Computed values

[r²SCAN] NbPdP8 in P-1: bulk modulus = 93 GPa
[r2SCANh] M'-TaLuO4: atomic volume = 12 Å^3/atom [expt.: volume 11.92 Å³/atom (diffraction)]
[r²SCAN] lithium barium nitride LiBaN in Pnma: magnetic moment per atom = 0.0 μB/atom
[r²SCAN] sodium iron chromium sulfide Na5Fe2Cr3S10 in C2/m: volumetric mass density = 3.24 g/cm^3, E_compound − E_competing phases = 32 meV atom⁻¹, atomisation energy per atom = 3.83 eV/atom
[r2SCAN+U] VO in Pmmn: formation enthalpy = -2.1 eV/atom [expt.: VO (Fm-3m): formation enthalpy -418.4 kJ/mol (298 K)]
[HSE] Rb2GeF6 in P-3m1: magnetic moment per atom = 0.0 μB/atom
[PBE0] MgSr2Ge2O7 melilite: magnetic moment per atom = 0.0 μB/atom
[r2SCANh] iron oxide FeO in P42/mmc: calculated VBM–CBM gap = 0.8 eV
[r²SCAN] LuRh3In2 intermetallic in P-3m1: bulk modulus = 159 GPa
[DD-r2SCANH] BePO3F in R3: calculated VBM–CBM gap = 12.2 eV
[GGA-PBE] orthorhombic perovskite RuSrO3: formation enthalpy = -1.8 eV/atom
[GGA-PBEsol] CaLiC2N in P1: volumetric mass density = 2.34 g/cm^3
[r²SCAN] silver iron oxide AgFe2O4 in P-1: calculated direct gap Eg^dir = 0.55 eV
[r²SCAN] Ni2PtZnAl2 intermetallic in P-3m1: rigidity modulus = 41 GPa, Young's modulus = 115 GPa
[r2SCAN+rVV10 with independent particles and HSE06's gap, where absorption reaches 1 per μm] MgSiAsP in I212121, gap: HSE06, wavelength: 589, thickness: 500: E(α = 1 μm⁻¹) = 2.70 eV
[r²SCAN] Ba4Bi2I in I-42d: atomic volume = 43 Å^3/atom
[r2SCAN+rVV10] sodium yttrium chloride NaYCl4 in P-1: volumetric mass density = 2.88 g/cm^3, E_compound − E_competing phases = -4 meV atom⁻¹, atomisation energy per atom = 4.31 eV/atom
[r²SCAN] MnFe2Au intermetallic in P4mm: formation enthalpy = 0.0 eV/atom
[r2SCAN with spin-orbit coupling in second variation] CsRuCl6 in R-3m: K (r2SCAN) = 0.14 MJ/m³, r2SCAN MAE per magnetic atom = 0.199 meV, orbital contribution μL to the moment of the most magnetic atom in r²SCAN = 0.009 μ_B
[r2SCANh] barium magnesium antimonide BaMg2Sb2 in P-3m1: calculated direct gap Eg^dir = 2.40 eV, calculated electronic band gap Eg with SOC included = 1.38 eV, volumetric mass density = 4.39 g/cm^3, E_compound − E_competing phases = -115 meV atom⁻¹ [expt.: density 4.47 g/cm³ (Al2CaSi2 type, X-ray density)]
[HSE06+D3] manganese niobium sulfide MnNb2S4 in Pnnm: volumetric mass density = 5.18 g/cm^3 [expt.: Mn0.5NbS2 (alloy, hexagonal): density 4.71 g/cm³]
[r²SCAN] Fe2Sr8Sb2O7 in R-3m: atomic volume = 19 Å^3/atom
[r²SCAN] Y3Mg3Co4 in Cmmm: magnetic moment per atom = 0.6 μB/atom
[r2SCAN, harmonic] lithium gold fluoride LiAuF4 in C2/c, element: Au: RMS displacement of Au along one axis at 298 K (r2SCAN) = 0.106 angstrom
[r²SCAN] huntite-type YGa3B4O12 in R32: ion-clamped dielectric constant (r²SCAN) = 3.33
[r²SCAN] Tl2BI6 in I-42m: formation enthalpy = -0.4 eV/atom
[r2SCAN+rVV10] thorium lead carbide Th6Pb2C in I4/mmm: rigidity modulus = 24 GPa, Young's modulus = 65 GPa
[r²SCAN] CePt4Al4 intermetallic in Cmme: formation enthalpy = -1.1 eV/atom
[r²SCAN] PrAgGa in Imm2 (remark: 4f moments left out): magnetic moment per atom = 0.0 μB/atom
[r2SCAN+rVV10] Rb2AuBi intermetallic in Cmcm: atomic volume = 38 Å^3/atom
[r2SCAN0] cubic perovskite RbMgF3 in Pm-3m: calculated VBM–CBM gap = 11.2 eV
[r2SCAN+rVV10] P4ON6 in C2: volumetric mass density = 2.74 g/cm^3, atomisation energy per atom = 4.84 eV/atom